Q: What does revPBE+D3 give for Be<sub>3</sub>Mn<sub>4</sub>Si<sub>3</sub>O<sub>12</sub>S [P-43n, no. 218] (remark: D3 may have made this false)?
A: The calculated lowest direct bandgap is 2.65 eV.

Task: estimate the DFT-PBE result for Li<sub>2</sub>PbGeS<sub>4</sub> [I-42m, no. 121].
Answer: calculated lowest direct bandgap 2.28 eV

Q: What does HISS give for AgAsSe2 [R-3m] (on the r2SCAN structure)?
A: The calculated lowest direct bandgap is 1.47 eV.
Experimentally, AgAsSe2 (rocksalt (B1), Fm-3m) has a band gap of 0.9 eV.

Task: estimate the B3LYP result for lawrencite (FeCl<sub>2</sub>).
Answer: calculated lowest direct bandgap 3.42 eV

Task: estimate the BEEF-vdW result for orthorhombic perovskite CaZrO<sub>3</sub>.
Answer: calculated lowest direct bandgap 4.05 eV

Task: estimate the G₀W₀@r2SCAN+U result for chalcopyrite AgFeSe<sub>2</sub> [I-42d, no. 122] (at the r2SCAN geometry).
Answer: calculated lowest direct bandgap 1.86 eV

Q: What does HSE06+D3 give for tetragonal ADA (NH<sub>6</sub>AsO<sub>4</sub>)?
A: The calculated lowest direct bandgap is 6.56 eV.

Q: What does PBE0 give for argyrodite-type Ag<sub>7</sub>AsS<sub>6</sub> (at the r2SCAN geometry)?
A: The calculated lowest direct bandgap is 2.18 eV.

Q: What does HISS give for EuCdGeSe<sub>4</sub> [Ama2, no. 40] (structure from r2SCAN with the rVV10 vdW correction)?
A: The calculated lowest direct bandgap is 2.13 eV.
Measurements on EuCdGeSe4 (Ama2) find a band gap of 2.25 eV.

Task: estimate the HSE06+D3 result for K<sub>2</sub>EuSiSe<sub>5</sub> [P2<sub>1</sub>/c, no. 14].
Answer: calculated lowest direct bandgap 2.22 eV
When it is measured, the band gap is 2.0 eV (monoclinic).

Task: estimate the hybrid DFT (HSE06) result for rock-salt KBr [Fm-3m].
Answer: calculated lowest direct bandgap 5.54 eV
In the lab, it shows a band gap of 7.4 eV.

Q: What does r2SCANh give for rock-salt SrS [Fm-3m] (on the r2SCAN+rVV10 structure)?
A: The calculated lowest direct bandgap is 3.99 eV.
Experiment gives SrS (Fm-3m) a smallest direct gap of 4.83 eV (NaCl type, single crystal, 2 K, direct gap at X point).

Q: What does MS2 give for bismuthinite (Bi<sub>2</sub>S<sub>3</sub>)?
A: The calculated lowest direct bandgap is 1.61 eV.
In the lab, Bi2S3 (Pnma) shows a smallest direct gap of 1.7 eV (electrodeposited film).

Q: What does r2SCAN-L give for CsCl-type TlBr [Pm-3m]?
A: The calculated lowest direct bandgap is 2.27 eV.
Experimentally, it has a smallest direct gap of 3.05 eV (optical).

Task: estimate the r2SCAN0 result for CuFeSe2 [P-42m].
Answer: calculated lowest direct bandgap 2.47 eV

Task: estimate the HSEsol result for RbInS<sub>2</sub> [C2/c, no. 15].
Answer: calculated lowest direct bandgap 3.23 eV

Q: What does SCAN give for zinc-blende CuBr?
A: The calculated lowest direct bandgap is 0.81 eV.
In the lab, it shows a band gap of 3.08 eV (cubic (Td), single crystal, direct).

Q: What does PBE0 give for Pb4V2O4(Se2O5)(SeO3)4 [Fdd2] (on the r2SCAN structure)?
A: The calculated lowest direct bandgap is 4.36 eV.

Q: What does LC-ωPBE give for NiPS3 [C2/m] (on the r2SCAN+rVV10 structure)?
A: The calculated lowest direct bandgap is 7.85 eV.
When it is measured, the band gap is 1.6 eV.

Q: What does optB86b-vdW give for orthorhombic KCN [Pmmn, no. 59]?
A: The calculated lowest direct bandgap is 5.35 eV.

Q: What does r2SCANh give for paraelectric SbSI [Pnma]?
A: The calculated lowest direct bandgap is 2.55 eV.
As measured, it has a smallest direct gap of 1.88 eV (paraelectric, along c, 298 K, E parallel to c, absorption edge).

Task: estimate the PBE0 result for Li2MoO3(TeO3) [P21/c] (on the r2SCAN structure).
Answer: calculated lowest direct bandgap 5.10 eV

Task: estimate the G₀W₀@r2SCAN result for lanthanum orthoferrite (LaFeO<sub>3</sub>) (DFT+U geometry obtained with the r2SCAN functional).
Answer: calculated lowest direct bandgap 2.86 eV

Task: estimate the r2SCAN0 result for Ba<sub>8</sub>Sn<sub>4</sub>S<sub>15</sub> [Pca2<sub>1</sub>, no. 29] (structure from r2SCAN with the rVV10 vdW correction).
Answer: calculated lowest direct bandgap 3.74 eV
In the lab, Ba8Sn4S15 (Pca21) shows a band gap of 2.31 eV (orthorhombic).

Q: What does LC-ωPBE give for Ni3TeO6 [R3] (on the r2SCAN+U structure)?
A: The calculated lowest direct bandgap is 8.84 eV.
In experiments on it, the band gap is 2.6 eV (single crystal, optical transmittance).

Q: What does optB86b-vdW give for 3R-CuGaO<sub>2</sub>?
A: The calculated lowest direct bandgap is 1.62 eV.
In experiments on CuGaO2 (Pna21), the band gap is 1.47 eV (powder, diffuse reflectance absorption edge).

Q: What does HSEsol give for natalyite (NaVSi<sub>2</sub>O<sub>6</sub>)?
A: The calculated lowest direct bandgap is 3.20 eV.

Q: What does B3LYP give for bixbyite-type Tm<sub>2</sub>S<sub>3</sub> (remark: 4f levels left out)?
A: The calculated lowest direct bandgap is 3.71 eV.

Task: estimate the LC-ωPBE result for Fe<sub>2</sub>BP<sub>3</sub>O<sub>12</sub> [P6<sub>3</sub>/m, no. 176] (DFT+U geometry obtained with the r2SCAN functional).
Answer: calculated lowest direct bandgap 9.66 eV

Q: What does hybrid DFT (HSE06) give for thortveitite-type Mn<sub>2</sub>P<sub>2</sub>O<sub>7</sub> [C2/m, no. 12]?
A: The calculated lowest direct bandgap is 5.43 eV.

Task: estimate the LAK result for BiCdO<sub>2</sub>Cl [P2<sub>1</sub>/m, no. 11] (structure from r2SCAN with the rVV10 vdW correction).
Answer: calculated lowest direct bandgap 3.72 eV

Task: estimate the DD-RSH-CAM with spin-orbit coupling result for Cs2Hg3S4 [Ibam] (on the r2SCAN+rVV10 structure).
Answer: calculated lowest direct bandgap 3.55 eV
Experiment gives it a band gap of 2.81 eV (direct).